Simulation summary

crystal & space group & system & theory & remark & result & experimental value \\
\hline
Ca2NH & No. 164 & - & PET-MAD-S 1.6 (machine-learned potential) & without LO-TO splitting & maximum zone-center phonon frequency (no LO-TO splitting) 756 cm^-1 & - \\
AlNiRuNb & No. 119 & - & PET-OMat-S (machine-learned potential) & - & GH 58.87 GPa; Young's modulus (Voigt–Reuss–Hill average) 160.5 GPa; elastic tensor component C11 235.8 GPa; elastic tensor component C12 163.8 GPa; elastic tensor component C13 180.6 GPa; elastic tensor component C33 243.1 GPa & - \\
SnCoF6 & No. 148 & - & DFT (LDA) & doubtful: it relaxed to a cell whose proportions differ from the given one's by over 8% & volume 11.5 Å3/atom & volume = 13.65 Å³/atom (diffraction) \\
Mg2CoZnCu2 & C2/m & - & DFT-HSE06 & - & N(E) within ~0.4 eV of EF 0.316 states/eV per atom; GH 41.55 GPa; Young's modulus (Voigt–Reuss–Hill average) 109.0 GPa; highest Γ-point phonon frequency of the simulation cell 308.3 cm^-1; mixing enthalpy with respect to R-3m Mg2CoZn3 and R-3m Mg2CoCu3 -39.40 meV atom⁻¹; ν_VRH 0.312 & - \\
SnZn2Hf3 & No. 123 & - & DFT-HSE06 & - & volume 19.4 Å3/atom & - \\
Sn2AgNi2Pd & No. 65 & +1.6% biaxial strain in the (100) plane & PET-OMat-S (machine-learned potential) & - & E(ε) − E(0) 4.107 meV atom⁻¹; average in-plane normal stress (+ tensile, − compressive) 2.288 GPa & - \\
NiPtCo2 & No. 139 & -1% biaxial strain in the (100) plane & DFT-r2SCAN & without LO-TO splitting & maximum zone-center phonon frequency (no LO-TO splitting) 265 cm^-1 & - \\
ordered Zr0.5Ti0.5Te2 & No. 10 & +5.4% shear strain between [010] and [100] & r2SCAN+D3(BJ) & - & N(E) within ~0.2 eV of EF 0.307 states/eV per atom; E(ε) − E(0) 4.092 meV atom⁻¹; shear stress 0.847 GPa & - \\
CuNO3 & No. 167 & - & DFT-HSE06 & - & calculated lowest direct bandgap 2.059 eV; reciprocal of the direction-averaged inverse hole effective mass 3.294 m_e & - \\
Sc2Se & P63/mmc & - & DFT-PBEsol & - & volume 21.9 Å3/atom & - \\
Zn2NaKAs2 & No. 164 & - & WC & - & reciprocal of the direction-averaged inverse hole effective mass 0.080 m_e & - \\
TiAl3 & I4/mmm & on the lattice of CrAl3 & DFT-HSE06 & - & N(E) within ~0.4 eV of EF 0.434 states/eV per atom; highest Γ-point phonon frequency of the simulation cell 377.9 cm^-1 & - \\
FeIr2Mg3 & P4/mmm & - & DFT-HSE06 & not the ground state; without LO-TO splitting & maximum zone-center phonon frequency (no LO-TO splitting) 380 cm^-1 & - \\
Mg2CdZnO4 & P4mm & -4.5% biaxial strain in the (001) plane & BLYP & - & volume 11.7 Å3/atom & - \\
NbAlSrBaO6 & No. 216 & - & DFT-PBEsol & - & bulk modulus B0 177 GPa & - \\
PtSnTiS6 & No. 146 & -2.4% biaxial strain in the (0001) plane & SevenNet-0+D3(BJ) (machine-learned potential) & doubtful: it relaxed to a cell whose proportions differ from the given one's by over 8% & volume 18.7 Å3/atom & - \\
Hg4SSe2Te & No. 25 & - & DFT-HSE06 & - & formation energy -0.28 eV atom⁻¹ & - \\
ZnZr2Mg2 & No. 139 & - & PET-MAD-S 1.6 (machine-learned potential) & - & volume 20.7 Å3/atom & - \\
AlB4N5 & R3m & +1% biaxial strain in the (0001) plane, other dimensions held & DFT-r2SCAN & - & nearest-neighbor distance averaged over all atoms 1.572 angstrom; minimum distance from Al to its nearest neighbors 1.748 angstrom; distance from aluminum to the furthest atom in its first coordination sphere 1.885 angstrom & - \\
Ca2FeCo3Si2P2 & C2 & -2.4% biaxial strain in the (001) plane & DFT-r2SCAN & - & minimum optical phonon frequency ω_min at the Γ point (imaginary modes negative) 180.9 cm^-1 & - \\
Zn2HgBeS4 & No. 160 & - & MACE-MPA-0 (machine-learned potential) & - & elastic tensor component C44 23.90 GPa; ν_VRH 0.319; polycrystalline P-wave velocity 4.627 km/s; polycrystalline transverse sound velocity 2.384 km/s; θD from the mean sound velocity 291.5 K & - \\
Al6As5Sb & No. 156 & - & DFT-r2SCAN & - & a-axis length 4.072 angstrom; length of lattice vector c 19.98 angstrom; theoretical density 3.809 g/cc; nearest-neighbor distance averaged over all atoms 2.471 angstrom; minimum distance from Al to its nearest neighbors 2.455 angstrom; distance from aluminum to the furthest atom in its first coordination sphere 2.658 angstrom & - \\
ZnCdSi2SbP3 & No. 1 & - & DFT-r2SCAN & without LO-TO splitting & maximum zone-center phonon frequency (no LO-TO splitting) 467 cm^-1 & - \\
Zn4MgSe3Te2 & No. 160 & - & PBEsol+D3 & - & reciprocal of the direction-averaged inverse hole effective mass 0.326 m_e & - \\
Cu4V & No. 12 & - & HISS & not the ground state & net magnetic moment μ 0.00 μB per atom & - \\
PbCsBr3 & No. 140 & +1.6% biaxial strain in the (110) plane, other dimensions held & DFT-PBEsol & without LO-TO splitting & maximum zone-center phonon frequency (no LO-TO splitting) 149 cm^-1 & - \\
AlLaSeS & No. 6 & - & AM05 & doubtful: the k-points may have missed a band edge, or a crossing of bands & reciprocal of the direction-averaged inverse hole effective mass 0.464 m_e & - \\
SnCuRh2 & No. 139 & - & PBEsol+DMFT & - & largest lasting magnetic moment of any d shell in the paramagnetic regime 0.044 μ_B; largest equal-time local magnetic moment of any d shell 1.135 μ_B; quasiparticle mass enhancement 1.142 & - \\
ZnBaGe3 & No. 107 & - & DFT-HSE06 & - & N(E) within ~0.2 eV of EF 0.259 states/eV per atom & - \\
TaBiBa4O8 & No. 65 & - & BEEF-vdW & - & calculated band gap 2.53 eV & - \\
Ca2La4Mn2ON & I4/mmm & - & DFT-PBEsol & - & net magnetic moment μ 0.67 μB per atom & - \\
ScZn2LiO4 & No. 121 & on the lattice of LiZn2AlO4 & r2SCAN+D3(BJ) & without LO-TO splitting & maximum zone-center phonon frequency (no LO-TO splitting) 654 cm^-1 & - \\